Simulation summary

formula	space group	theory	result	experiment
gallium(III) iodide (GaI3)	P2_1/c	r²SCAN+D4	total magnetic moment per atom 0.0 μB per atom	-
Tb2Pt2Sn	P4/mbm	DFT (PBE)	mass density 12.23 g/cc; density of states at the Fermi level 0.46 per eV per atom	-
iron dioxide (FeO2)	P-31m	r²SCAN+U	mean atomic volume 10 Å³/atom	FeO2 (P1): volume = 14.21 Å³/atom (diffraction)
silver tetraiodobismuthate (AgBiI4)	P2/m	r²SCAN+rVV10	calculated electronic band gap 1.3 eV	AgBiI4 (rudorffite, hexagonal setting, R-3m): band gap = 1.72 eV (powder, UV-vis diffuse reflectance)
Na2SrMg(PO4)2	P21/c	DFT (r2SCAN)	mean atomic volume 12 Å³/atom	volume = 11.61 Å³/atom (diffraction)
LiPN2	I-42d	derived from the RPA on formation and cohesion (on PBEsol's orbitals)	RPA-calculated energy of formation per atom of nitrogen -1.64 eV	-
Li2CaTe2	P-3m1	DFT (r2SCAN)	mass density 3.83 g/cc; decomposition energy (negative if stable) 1 meV per atom	-
Pm2O3	P-3m1	DFT (r2SCAN)	mean atomic volume 15 Å³/atom	-